Computed values

When an O atom (bonded to 3 Ga; 3.18 Å from the defect) at interstitial H (charge -1; as a hydroxyl; nearest metals Ga at 2.4 Å, Ga at 2.6 Å, Zn at 2.9 Å, In at 2.9 Å and Zn at 3.0 Å) in non-crystalline InGaZnO4 is calculated with LAK on r2SCAN geometries (remark: such values missed their lab check; a learned potential made the glass; it may ionize in a larger cell; metals trap two of the electrons, and in HSE06 such forms are almost never as stable as charge +1; includes a lasting rearrangement of the glass), the ¹⁷O NMR quadrupolar coupling parameter C_Q is 5.24 MHz.
We ran r2SCAN+rVV10 on layered hexagonal (held flat) Ga0.75Sc0.25N with O on 12.5% of the anion sites and compensating vacancies on 4.17% of the cation sites (stress-free, one quasi-random Ga34Sc12N42O6 cell) and found that its cell volume per cation is 22.98 Å3 and its lattice constant ratio (c/a) is 1.318.
We ran optB88-vdW//rev-vdW-DF2 on the reaction CH3CH(CH3)NCCHN* → CH3C(CH3)NCCHN* + H* on Co/Si-terminated CoSi(100) (remark: not checked against measurements) and found that its reaction energy with each species adsorbed separately is 0.61 eV.
When orthorhombic BaSn (Cmcm) (lattice parameters ordered b > a > c) is calculated with RPBE, the length of lattice vector a is 5.427 Å, the cell parameter along the b axis is 12.904 Å and the length of lattice vector c is 4.794 Å. In experiments on BaSn (Cmcm), a = 5.31, b = 12.485, c = 4.65 Å (on the paper's own axes).
When a Zn atom (bonded to 4 O at 1.86 to 2.04 Å) in amorphous In-Ga-Zn-O (In:Ga:Zn = 1:2:1) (quenched, defect-free, sample ID 4) is calculated with HSE06 on r2SCAN geometries (remark: such values missed their lab check; a learned potential made the glass; the sign means little, as η is near 1), the electric quadrupole interaction constant C_Q(⁶⁷Zn) is 26.1 MHz.
When a free-standing 1.09 nm thick (112) film of NbP (I41md) (10 atomic layers, unlike faces with the top one Nb-terminated) is calculated with RPBE on rescaled r2SCAN geometries (remark: not checked against measurements), the energy ΔE above the bulk crystalline phase (T = 0 K) is 0.347 eV/atom and the surface excess energy based on nominal area at 0 K is 1.87 J/m^2.
When the gas-phase reaction GeEt3 → GeEt2 + Et is calculated with PBE0-D3(BJ), the bond-breaking enthalpy at 298 K is 194.6 kJ/mol and the entropy change of the reaction at 298 K and 1 bar is 188 J/(mol K).
When the insertion reaction MoO2Br2 + SiF2 → MoO2(SiBrF2)Br in the gas phase is calculated with transition-state theory with Eckart tunneling on CCSD(T)//ωB97X-D3(BJ) (remark: the same calculation in ωB97M-V missed its lab check on rates; a lower saddle may exist; part of the path wasn't followed, so the barrier may be higher; may be far slower at low pressure; its basis overbinds saddles with such heavy atoms, so the barrier is probably too low), the log10 rate constant (cm3 molecule-1 s-1, 100 °C, high-P limit) is -15.4, the log10 rate constant (cm3 molecule-1 s-1, 200 °C, high-P limit) is -15.2, the log10 rate constant (cm3 molecule-1 s-1, 300 °C, high-P limit) is -15.1 and the log10 rate constant (cm3 molecule-1 s-1, 400 °C, high-P limit) is -14.9.
We ran ωB97M-V//r2SCAN+rVV10 on H2S/α-Al2O3(1-102), hydroxylated (terminal OH: 4.1 nm⁻², bridging OH: 4.1 nm⁻²) (coverage 0.82 per nm², reacted: split into SH (on Al) and H (on O), 1 S-H bond opened) (remark: not checked against measurements; other products may be lower) and found that its reactive chemisorption energy, gas-phase reference (negative = exothermic) is -1.54 eV.
When Al(acac)I adsorbed on Al/Rh-terminated RhAl(110) (acac: acetylacetonate) is calculated with rev-vdW-DF2 (remark: this method missed its lab check; a pose with a barely broken bond is lower; some starts fell apart, so it may be short-lived), the ΔE_form, energy zero set by solid Al and CH4, H2O, HI and H2 gases is 0.30 eV.
We ran r2SCAN ΔSCF on the oxygen vacancy in alpha-quartz germanium oxide (charge +2, atom: Ge with 4 O at 1.72 to 2.01 Å, part of the defect) (remark: such values missed their lab check) and found that its Ge 2p binding energy shift with respect to the pristine bulk is 1.78 eV, its initial-state contribution to the Ge 2p core-level shift relative to the perfect crystal is 1.88 eV and its final-state contribution to the Ge 2p core-level shift relative to the perfect crystal is -0.10 eV.
When the reaction Al(CH3)3* + WF6* → Al(CH3)3F* + WF5* on W(110) is calculated with harmonic transition-state theory on RPBE//rev-vdW-DF2 (remark: a pose with a barely broken bond is lower; no saddle, as the path falls straight to the products; further bonds break past the saddle), the log10 kb (s⁻¹ per site, unit coverages) at 300 °C is 1.2.